Compound  Symmetry  System  Functional  Remark  Result  observed
TaAs  I41md  +0.5% uniaxial strain along [001]  DFT-r2SCAN  -  unit cell dimension a 3.434 Å; cell length c 11.80 Å; density 12.21 g/cm³; avg. NN distance rNN 2.614 Å; minimum first-shell coordination distance d_min of Ta 2.614 Å; maximum distance from Ta to its first-shell neighbors 2.618 Å  unstrained TaAs (body-centred tetragonal NbAs type, I41md): a = 3.435, c = 11.641 Å (literature crystal structure determination)
ZrAuAl  Amm2, No. 38  -  DFT-r2SCAN  doubtful: the cells may differ in a second way, such as a distortion that only some of them made, so their differences needn't come from the stated change  unit cell dimension a 3.263 Å; b 4.426 Å; cell length c 7.670 Å; avg. NN distance rNN 2.714 Å  -
Ga6As5Sb  P3m1, No. 156  -  DFT-r2SCAN  -  unit cell dimension a 4.049 Å; cell length c 20.06 Å; density 5.331 g/cm³; avg. NN distance rNN 2.473 Å  -
LaCoNiP2  I-4m2, No. 119  +2% biaxial strain in the (001) plane  DFT-r2SCAN  -  unit cell dimension a 3.883 Å; density 6.479 g/cm³; avg. NN distance rNN 2.435 Å; minimum first-shell coordination distance d_min of La 3.159 Å; maximum distance from La to its first-shell neighbors 3.331 Å  -
ordered Si0.5Sn0.5  Imm2, No. 44  -1.5% uniaxial strain along [001]  DFT-r2SCAN  -  unit cell dimension a 4.259 Å; b 7.396 Å; cell length c 7.212 Å; density 4.291 g/cm³; avg. NN distance rNN 2.480 Å; minimum first-shell coordination distance d_min of Si 2.369 Å  -
SrLaAu4  Cmmm, No. 65  -  DFT-r2SCAN  -  unit cell dimension a 4.740 Å; cell length c 7.650 Å; density 11.21 g/cm³; avg. NN distance rNN 2.947 Å; avg. distance from Sr to its 14 NNs 3.481 Å  -
TeS2  P-3m1  +3% biaxial strain in the (0001) plane  r2SCAN+D3(BJ)  -  unit cell dimension a 3.903 Å; cell length c 5.707 Å; density 4.228 g/cm³; avg. NN distance rNN 2.704 Å; minimum first-shell coordination distance d_min of Te 2.704 Å; maximum distance from Te to its first-shell neighbors 2.704 Å  -
MgScCu2Ga2  P-3m1  -  DFT-r2SCAN  -  unit cell dimension a 4.258 Å; cell length c 6.106 Å; density 5.815 g/cm³; avg. NN distance rNN 2.602 Å  -
Zn6S5Se  P3m1, No. 156  -  DFT-r2SCAN  -  unit cell dimension a 3.841 Å; cell length c 18.86 Å; density 4.352 g/cm³; avg. NN distance rNN 2.341 Å  -
ZnSiSO2  Pmc21, No. 26  at 4 GPa  r2SCAN+rVV10  -  unit cell dimension a 3.303 Å; b 5.816 Å; cell length c 6.031 Å; density 4.516 g/cm³; avg. NN distance rNN 1.884 Å; average distance from the Zn site to its 4 nearest neighbors 2.188 Å  -
AlBAs2  R3m, No. 160  +1% biaxial strain in the (0001) plane  DFT-PBEsol  -  unit cell dimension a 3.714 Å; cell length c 18.55 Å; density 4.219 g/cm³; avg. NN distance rNN 2.187 Å; minimum first-shell coordination distance d_min of Al 2.367 Å; maximum distance from Al to its first-shell neighbors 2.466 Å  -
SrNbNO2  I4cm, No. 108  -1% uniaxial strain along [110]  DFT-HSE06  -  unit cell dimension a 5.535 Å; cell length c 8.698 Å; density 5.648 g/cm³; avg. NN distance rNN 2.033 Å; minimum first-shell coordination distance d_min of Nb 1.805 Å; maximum distance from Nb to its first-shell neighbors 2.023 Å  -